rhombohedral Bi3AlO6 (bismuth aluminum oxide) in R3 was studied in MACE-MPA-0 (machine-learned potential), where its average volume per atom equals 14.7 Å^3/atom.
Within PBEsol, layered Li2MnO3 in C2/m (+1.5% uniaxial deformation along [100]) (remark: not the ground state) is found to have an average volume per atom of 8.2 Å^3/atom. Measurements on unstrained Li2MnO3 (C2/m) find a volume of 8.24 Å³/atom (diffraction).
tetragonal LaGaAs (lanthanum gallium arsenide) in I-4m2 (biaxially strained by -3% in the (100) plane) was studied in PET-OMat-S (machine-learned potential), where its average volume per atom equals 23.6 Å^3/atom.
beta-Si3N4 (initial space group P63/m) was studied in LDA, where its calculated electronic band gap equals 4.14 eV. Experiment gives Si3N4 (amorphous) a band gap of 5.0 eV (stoichiometric).
Within r2SCAN, rhombohedral FeCo3S8 (iron cobalt sulfide) in R-3 (remark: doubtful: it includes the strain energy of another functional's geometry) is found to have an enthalpy of formation of -0.46 eV atom⁻¹.
tetragonal LaMnPS in P4/nmm was studied in LDA, where its density of electronic states g(E) within roughly 0.2 eV on either side of the Fermi level equals 0.666 states/eV per atom, its spin polarization near the Fermi level equals -6.25 % and its largest on-site spin moment equals 1.397 μ_B.
MnRh2Cu2 in P4/mmm was studied in PBE, where its magnetization M equals 0.00 μB/atom.
Within PBE, IrSi in P213 is found to have a v_L (polycrystal) of 5.182 km/s, a transverse elastic wave velocity in the polycrystal of 2.513 km/s and a Debye temperature (elastic) of 352.6 K.
rocksalt AgCl was studied in r2SCAN+D3(BJ), where its average volume per atom equals 20.8 Å^3/atom. In the lab, it shows a volume of 21.33 Å³/atom (diffraction).
Within LDA, a sheet of MoSeTe (under an in-plane biaxial strain of +2.4%) is found to have an effective mass of electrons of 0.48 m_e.
YGaScN3 in Cm was studied in PBEsol (remark: doubtful), where its hole conductivity effective mass (directional harmonic mean) equals 1.184 m_e.
tetragonal Rb2BrI in P4/mmm was studied in PBE, where its static dielectric constant equals 10.2.
Within PBE, tetragonal BaTiO3 in P4mm (ε = +2.4% along [001], all other strain components zero) is found to have a strain energy per atom of 1.452 meV/atom and an applied uniaxial stress (σ > 0 for tension) of 1.685 GPa.
tetragonal GeSb2Te4 in I-4m2 (P = 4 GPa) was studied in HSE06+D3(BJ), where its calculated electronic band gap equals 0.00 eV.
A sheet of WTe2 (tungsten telluride) was studied in PBE, where its electron work function equals 4.44 eV.
Within PBE+U, trigonal K2Bi2Fe2O7 (potassium bismuth iron oxide) in P-3m1 is found to have an enthalpy of formation of -1.72 eV atom⁻¹.
CdZnGa4O8 in C2/m (+0.5% biaxial strain in the (001) plane) was studied in PBE, where its calculated E_g^dir equals 0.730 eV.
Within PBE, monoclinic YLuSi2O7 in C2 is found to have a hole conductivity effective mass (directional harmonic mean) of 2.525 m_e.
Within PBE+U, orthorhombic TmCrSi2O7 in Cmme is found to have a lattice parameter along the a axis of 7.665 Å, a unit-cell edge length b of 13.33 Å and a lattice constant c of 4.569 Å.
rutile NiF2 in P42/mnm (+2.4% biaxial strain in the (001) plane) was studied in LAK, where its magnetization M equals 0.00 μB/atom.
tetragonal Pr2SnPb2 intermetallic in P4/mbm was studied in PET-OMat-S (machine-learned potential), where its lowest optical phonon frequency at Γ (imaginary shown as negative) equals 40.36 cm-1.
Within PBEsol, orthorhombic MgHf2Nb intermetallic in Pmm2 is found to have a density of electronic states g(E) within roughly 0.4 eV on either side of the Fermi level of 1.018 states/eV per atom.
Sr3Ru2SnO9 in P4/mmm (+1% biaxial strain in the (110) plane) was studied in PBE, where its magnetization M equals 0.28 μB/atom.
Within LDA, tetragonal Ba2TiZrO6 (barium titanium zirconium oxide) in P4/mmm (remark: doubtful: it includes the strain energy of another functional's geometry) is found to have an enthalpy of formation of -3.63 eV atom⁻¹.